Computed values

rock-salt PbS
functional: GW (G₀W₀@PBEsol)
calculated band gap: 0.8 eV
measured: band gap = 0.39 eV (300 K)

K2CdSe2O6 (R-3m), -0.5% biaxial strain in the (0001) plane
functional: DFT-PBE
lattice constant a: 5.768 Å
lattice constant c: 19.46 Å
density: 3.948 g/cm³
mean distance to the nearest neighbour: 1.992 Å
shortest distance from O to its first shell of neighbours: 1.727 Å
longest distance from O to its first shell of neighbours: 1.727 Å
measured: unstrained K2CdSe2O6 (R-3m): a = 5.697, c = 18.949 Å (298 K, diffraction)

cubic TiMg$_{4}$N$_{4}$ (P$\bar{4}$3m)
functional: PET-OMAD-S (machine-learned potential)
longitudinal speed of sound in a polycrystal: 8.771 km/s
transverse speed of sound in a polycrystal: 5.022 km/s
elastic Debye temperature: 717.4 K

tetragonal ordered PbS$_{0.8}$Te$_{0.2}$ (I$\bar{4}$m2)
functional: DFT-PBEsol
density: 5.807 g/cm³
mean distance to the nearest neighbour: 2.859 Å
lattice constant a: 4.758 Å
lattice constant c: 32.63 Å
mean distance from the Pb site to its 4 nearest neighbours: 2.889 Å

tetragonal Zn$_{4}$GeSiO$_{8}$ (I$\bar{4}$), under uniaxial strain of +4.5% in the [100] direction
functional: MACE-MPA-0+D3(BJ) (machine-learned potential)
volume: 12 Å³/atom

rhombohedral Fe$_{12}$BaB$_{6}$ (R$\bar{3}$m)
functional: DFT-PBE
volume: 11 Å³/atom

Fe3Co2Pt7 (P-4m2)
functional: DFT-PBEsol
formation energy: -0.2 eV/atom

SbBN2 (Pmmn)
functional: DFT-PBE
volume: 12 Å³/atom

Zr7NiSi8 (Pm)
functional: MACE-MPA-0 (machine-learned potential)
bulk modulus: 126 GPa

GeSe, sheet, -1% biaxial strain in its plane
functional: DFT (LDA)
calculated smallest direct gap: 0.779 eV

tetragonal PbBr$_{2}$ (P4$_{2}$/mnm)
functional: DFT-r2SCAN
calculated band gap: 3.0 eV
measured: PbBr2 (Pnma): band gap = 4.1 eV (8 K, two-photon excitation spectroscopy)

In2CN (P4/mmm)
functional: DFT (LDA)
density of states within about 0.2 eV of the Fermi level: 0.426 states/eV per atom
mean Fermi velocity: 5.419 10⁵ m/s

tetragonal BiCa$_{2}$ScO$_{6}$ (P4/mmm)
functional: DFT (LDA)
volume: 13 Å³/atom

orthorhombic Ta$_{2}$O$_{5}$ (Pmm2), ε$_{biax}$ = +1% in the (001) plane
functional: PET-MAD-S 1.6 (machine-learned potential)
energy relative to the unstrained cell: 2.643 meV/atom
mean in-plane stress, positive in tension: 3.503 GPa

tetrataenite (FeNi), under +1.8% shear between [110] and [001]
functional: WC
density of states within about 0.2 eV of the Fermi level: 0.648 states/eV per atom
mean Fermi velocity: 4.528 10⁵ m/s
spin polarisation near the Fermi level: -28.00 %
largest spin moment on one atom: 2.515 μB
energy relative to the unstrained cell: 1.602 meV/atom
shear stress: 2.553 GPa
measured: unstrained FeNi (alloy, Fm-3m): ordered moment = 2.6 μB (for Fe, neutron diffuse scattering)

tetragonal Ga$_{2}$AsBi (P$\bar{4}$m2), pressure: 1.5 GPa
functional: DFT-r2SCAN
lattice constant a: 5.242 Å
lattice constant c: 3.217 Å
density: 7.953 g/cm³
mean distance to the nearest neighbour: 2.710 Å
shortest distance from Bi to its first shell of neighbours: 2.873 Å
longest distance from Bi to its first shell of neighbours: 3.321 Å

monoclinic FeMnY$_{2}$O$_{6}$ (P2$_{1}$/c)
functional: PBE+U
magnetic moment: 0.1 μB/atom

ZrHfSiO6 (P2), at 1.5 GPa
functional: DFT-r2SCAN
calculated smallest direct gap: 5.371 eV

rhombohedral AlFe$_{3}$O$_{6}$ (R3), under uniaxial strain of +1.6% in the [0001] direction
functional: DFT-PBE
lattice constant a: 4.955 Å
lattice constant c: 13.93 Å
density: 4.885 g/cm³
mean distance to the nearest neighbour: 1.915 Å
shortest distance from Al to its first shell of neighbours: 1.889 Å
longest distance from Al to its first shell of neighbours: 1.986 Å

tetragonal Li$_{2}$KBN$_{2}$ (I4/mmm), under biaxial strain of +1.5% in the (110) plane, other dimensions fixed
functional: PET-MAD-S 1.6 (machine-learned potential)
energy relative to the unstrained cell: 2.453 meV/atom
mean in-plane stress, positive in tension: 2.212 GPa

face-centered cubic Au
functional: DFT-r2SCAN
volume: 18 Å³/atom
measured: volume = 16.88 Å³/atom (293 K, diffraction)

orthorhombic ordered AlP$_{0.75}$As$_{0.25}$ (Amm2)
functional: HSE06@PBE
calculated band gap: 2.1 eV

WN (P63/mmc), -1.5% biaxial strain in the (0001) plane
functional: DFT-PBE
density of states within about 0.2 eV of the Fermi level: 0.319 states/eV per atom
energy relative to the unstrained cell: 11.94 meV/atom
mean in-plane stress, positive in tension: -12.51 GPa

monoclinic AlGa$_{3}$P$_{3}$As (Cm), ε$_{biax}$ = +1.5% in the (010) plane
functional: DFT-PBEsol
hole mass (harmonic mean over directions): 0.187 m_e
energy relative to the unstrained cell: 4.797 meV/atom
mean in-plane stress, positive in tension: 2.540 GPa